{"compound": "Ca3GeO", "space_group": "Imma", "method": "SevenNet-0 (machine-learned potential)", "cell volume per atom [Å³ per atom]": 21.4, "experimental value": "Ca3GeO (Pm-3m): volume 21.14 Å³/atom (diffraction)"}